First-principles data

PBE run on Al4As2Ga2PSb3 (Pm, No. 6), Si_Ga (next to 1 As, 1 P and 2 Sb), 1 in every 4 substituted (remark: doubtful: it includes the strain energy of another functional's geometry) finished: substitution energy E_sub = 1.2 eV
LDA run on As2Se3 (P2_1/c, No. 14), nanosheet, 2-layer finished: ionisation energy = 5.3 eV
PET-MAD-S 1.6 (machine-learned potential) run on C5GePbSi5 (Cm, No. 8) finished: E_form = 0.4 eV per atom
PBEsol run on (100)-oriented As2CaCoNi surface (I-4m2, No. 119), film 8.0 angstroms in thickness finished: work function Φ = 4.3 eV
vdW-DF-cx run on CSi5Sn2 (Cmm2, No. 35), V_Sn^{×}, relative to the pure elements, supercell of 32 atoms (remark: doubtful: it includes the strain energy of another functional's geometry) finished: defect formation energy = 1.1 eV
PBE+D3(BJ) run on ClPPbTa (P3m1, No. 156), nanosheet, 2-layer finished: theoretical band gap Eg = 0.0 eV
HSE06@PBE run on beta-Si3N4 (P63/m), (0001) surface, 4.4 Å film finished: theoretical band gap Eg = 2.6 eV; vs expt.: bulk Si3N4 (amorphous): band gap = 5.0 eV (stoichiometric)
PBE run on (10-10)-oriented hexagonal close-packed Ru surface, film 9.4 angstroms in thickness finished: specific surface energy = 3.0 J m⁻²
rVV10 run on 2H-Te2W (P6_3/mmc, No. 194) finished: length of lattice vector a = 3.597 Å, c lattice constant = 14.26 Å, ρ = 9.126 g/cm³, mean distance to the closest neighbouring atom = 2.768 Å, mean spacing of neighbouring layers = 7.130 Å; vs expt.: Te2W (orthorhombic, Pmn21): density = 9.44 g/cm³
r2SCAN+D3(BJ) run on ordered W0.5Mo0.5SSe (P-6m2, No. 187) finished: theoretical largest spacing between adjacent energy levels near the Fermi level = 0.570 eV, theoretical occupied-unoccupied gap = 0.570 eV; vs expt.: W0.5Mo0.5SSe (alloy, P63/mmc): optical gap = 1.74 eV (nanostructure, UV-Vis absorbance)
PBE run on ordered Ta0.5Nb0.5N (P3m1, No. 156) (remark: doubtful: it includes the strain energy of another functional's geometry) finished: E_form = -1.1 eV per atom
Stillinger-Weber (force field) run on Hg3S2Se (Cm, No. 8) finished: mean atomic volume = 26 A^3/atom
LDA run on (100)-oriented PbSe5Sn4 surface (I4/mmm, No. 139), film 6.3 angstroms in thickness finished: work function Φ = 4.4 eV
PBEsol run on C5GeSi6 (P1, No. 1), Si_C^{×} (site 4 of 5), 24-atom supercell finished: mean outward displacement of first-shell atoms from the defect site = 0.240 Å, maximum host-atom displacement Δr_max = 0.247 Å
PBE+D3(BJ) run on BiSbSeTe2 (R3m), sheet, 2 layers finished: mean distance to the closest neighbouring atom = 3.013 Å, thickness between the outermost atoms = 17.05 Å, mean spacing of neighbouring layers = 9.900 Å
PBEsol run on AgS2Sc (R3m, No. 160) finished: mean atomic volume = 20 A^3/atom
PET-OMAD-S (machine-learned potential) run on ordered PdTe0.5Se0.5S, nanosheet finished: E_mix (reference: Pd2TeSe3 and Pd2TeS3 sheets of the same type) = -0.519 meV/atom
PBEsol run on ordered InSe0.5S0.5, Sb_Se in a sheet, 11.1% Sb doping finished: thickness between the outermost atoms = 5.767 Å, avg. dopant–NN distance (3 neighbors) = 2.830 Å, change in the in-plane area per atom = -0.244 %
PBEsol run on (10-10)-oriented alpha-CaGe2 surface, film 3.5 angstroms in thickness finished: specific surface energy = 0.9 J m⁻²
PBE run on (010)-oriented Cl2Sr surface (Pnnm, No. 58), film 6.6 angstroms in thickness finished: ionisation energy = 7.5 eV
rSCAN run on SeTe5 (P2, No. 3) finished: theoretical direct gap Eg,dir = 0.439 eV
PBEsol run on (101)-oriented ThCr2Si2-type As2BaNi2 surface, film 7.7 angstroms in thickness finished: work function Φ = 4.1 eV
r2SCAN+D3(BJ) run on IMoP (P6_3mc, No. 186) finished: mean density of states in a window of roughly ±0.2 eV centred on EF = 0.293 states/eV per atom
HSE06@PBE run on (11-20)-oriented K4PdPt surface (R-3m, No. 166), film 10.7 angstroms in thickness finished: theoretical band gap Eg = 1.2 eV
LDA run on ordered W0.5Mo0.5PCl (P3m1, No. 156), V_P^{×} (next to 3 W), 24-atom supercell finished: theoretical occupied-unoccupied gap = 0.000 eV
PBEsol run on ordered CsAg2Cl2I0.5Br0.5 (Pm, No. 6) finished: speed of sound (shear waves, polycrystal) = 0.931 km s⁻¹, Debye temperature from elastic constants = 98.77 K
rSCAN run on GeReTi (P31m, No. 157) finished: mean density of states in a window of roughly ±0.4 eV centred on EF = 0.265 states/eV per atom
LDA run on Al2TeSe (P3m1), I substituting for Te (site 1 of 2), 1 in 8 (remark: doubtful: the moment doesn't fit the electron count, so bands are partly filled on this k-mesh) finished: theoretical largest spacing between adjacent energy levels near the Fermi level = 0.396 eV, theoretical occupied-unoccupied gap = 0.000 eV
LDA run on low quartz (O2Si), (0001)-oriented surface, film 7.4 angstroms in thickness finished: CBM depth below vacuum = 5.1 eV; vs expt.: O2Si (phase not stated): electron affinity = 0.9 eV
PET-MAD-S 1.6 (machine-learned potential) run on Cs2TeCl6 (Fm-3m) finished: E_form = -1.6 eV per atom
RPBE run on (100)-oriented C49-Si2Ti surface, film 8.9 angstroms in thickness finished: mean density of states in a window of roughly ±0.2 eV centred on EF = 0.583 states/eV per atom
PBE run on rhombohedral BaO3Ti (R3m, No. 160), Cs_Ba, -1.6% biaxial strain in the (0001) plane, 1/7 doping finished: substitution energy E_sub = 5.5 eV